Simulation summary

Within r2SCAN, SrWF6 (P312) is found to have a volume of 16.9 Å³/atom.
Within PBEsol+D3(BJ)-ATM+SOC, SrSi2-type BaSi2 (+1.2% (001) biaxial strain) is found to have a volume of 24.1 Å³/atom. In experiments on unstrained BaSi2 (P-3m1), the volume is 25.20 Å³/atom (diffraction).
Within HISS, Li2HfIn3 (P4/mmm) is found to have a volume of 19.4 Å³/atom.
Within LDA, BaSeBr (Immm) (uniaxial strain ε = -1.5% along [010]) is found to have a volume of 33.7 Å³/atom.
WMo6 (R-3m) was studied in PBEsol, where its volume equals 15.4 Å³/atom.
SrCa2Te3 (P-3m1) was studied in PET-OMAD-S (machine-learned potential), where its volume equals 32.7 Å³/atom.
Within PBEsol, Li2GaBS4 (I-4) is found to have a volume of 17.1 Å³/atom.
Within HSE06, Na3Ag2AuC6 (C2/m) is found to have a volume of 18.9 Å³/atom.
Within revTPSS, Cr3Si (Pm-3n) (-2.4% (001) biaxial strain) is found to have a volume of 10.7 Å³/atom. Measurements on unstrained Cr3Si (Pm-3n) find a volume of 11.81 Å³/atom (diffraction).
Within PET-OMat-S+D3(BJ) (machine-learned potential), Li2AcInSe3S (Cm) is found to have a volume of 23.3 Å³/atom.
Within mBEEF, ZrNb (Pm-3m) is found to have a volume of 19.8 Å³/atom.
Within PET-OMAD-S (machine-learned potential), Pb3Hg3Se5Te (P3m1) is found to have a volume of 34.3 Å³/atom.